With r²SCAN, we obtain for the (101) surface of TaRh (P4/mmm) (18.2 Å film) a calculated E_gap of 0.00 eV. Measurements on bulk TaRh (phase not stated) find a band gap of 0 eV (a metal, no gap).
Calculations on Co3PtNi2(11-20) (P3m1) (6.4-Å-thick slab) with HSE yield a calculated E_gap of 0.00 eV.
With GGA-PBEsol, we obtain for CoSiGe (F-43m) a calculated E_gap of 0.00 eV.
Calculations on B2 SmTl(110) (11.0-Å-thick slab) with GGA-PBEsol yield a calculated E_gap of 0.00 eV.
With GGA-PBEsol, we obtain for Na4UO5(001) (I4/m) (6.9-Å-thick slab) a calculated E_gap of 1.78 eV.
Calculations on a (001) film of ordered Mg0.2Cd0.8O (roughly 9 angstroms thick) with r²SCAN yield a calculated E_gap of 0.81 eV.
Calculations on Pd4Cu5 (I4/mmm) with DFT-LDA yield a calculated E_gap of 0.00 eV.
Calculations on LaAu4 (I4/mmm) with HSE yield a calculated E_gap of 0.00 eV.
With SCAN0, we obtain for ordered MgSe0.5Te0.5 (I-42d) a calculated E_gap of 4.26 eV.
With HSE03, we obtain for YbAu2Si2(100) (I4/mmm) (4.3-Å-thick slab) a calculated E_gap of 0.00 eV.
With HSE, we obtain for the (11-20) surface of dhcp FeH (P63/mmc) (3.9 Å film) a calculated E_gap of 0.00 eV.
Calculations on a sheet of AsP3 (Cm) (4 monolayers) with HSE06+D3(BJ) yield a calculated E_gap of 0.82 eV.
Calculations on Y2ZrN3(10-10) (P-3m1) (5.8-Å-thick slab) with r²SCAN yield a calculated E_gap of 0.00 eV.
Calculations on BiSb6As (R3m) with PBEsol+D3 yield a calculated E_gap of 0.00 eV.
With HSE, we obtain for In5GaP6(100) (C2) (12.3-Å-thick slab) a calculated E_gap of 1.86 eV.
Calculations on YTaN2O (Pmc21) with HSEsol yield a calculated E_gap of 3.57 eV. Experiment gives YTaN2O (alloy, Pnma) a band gap of 2.1 eV (diffuse reflectance).
Calculations on MgScZnIn(110) (F-43m) (7.2-Å-thick slab) with HSE yield a calculated E_gap of 0.00 eV.
With GGA-PBEsol, we obtain for Fe2BiSbO8 (Immm) (remark: not the ground state) a calculated E_gap of 0.00 eV.
With PBEsol0, we obtain for ordered BaTe0.25Se0.75 (Im-3m) a calculated E_gap of 2.44 eV.
Calculations on ordered AlP0.2Sb0.8(11-20) (R3m) (4.3-Å-thick slab) with HISS yield a calculated E_gap of 2.42 eV.
Calculations on ordered MgS0.5Se0.5(010) (Pmmn) (5.3-Å-thick slab) with optB86b-vdW yield a calculated E_gap of 2.43 eV.
With HSE, we obtain for CaNiSi3(100) (I4mm) (8.1-Å-thick slab) a calculated E_gap of 0.00 eV.
Calculations on Ni4Co4Si3Ge (Pm) with HSE yield a calculated E_gap of 0.00 eV.
With HSE, we obtain for the (110) surface of MoAl4 (I4/m) (9.3 Å film) a calculated E_gap of 0.00 eV.
Calculations on MgLi2SiSeS3 (Cm) with RS-DDH yield a calculated E_gap of 4.47 eV.
With HSE, we obtain for SnPtO4(100) (Cmmm) (13.1-Å-thick slab) a calculated E_gap of 1.34 eV.
With HSE, we obtain for a (001) film of GdP (gadolinium phosphide) (ca. 8 Å thick, outermost gadolinium exchanged for yttrium) a calculated E_gap of 0.00 eV.
Calculations on RbSeS2 (P1) with HSE yield a calculated E_gap of 2.05 eV.
With HSE, we obtain for V3Cr5(110) (P4/mmm) (4.0-Å-thick slab) a calculated E_gap of 0.00 eV.
With GGA-PBEsol, we obtain for a (11-20) film of VGaO2 (around 8 Å in thickness, indices relative to the ordered structure's axes, outermost Ga exchanged for In) a calculated E_gap of 0.00 eV.
With HSE, we obtain for Rh2ZnIn5 (P42/m) a calculated E_gap of 0.00 eV.
With GGA-PBEsol, we obtain for YTi2Al4(100) (I4/mmm) (3.4-Å-thick slab) a calculated E_gap of 0.00 eV.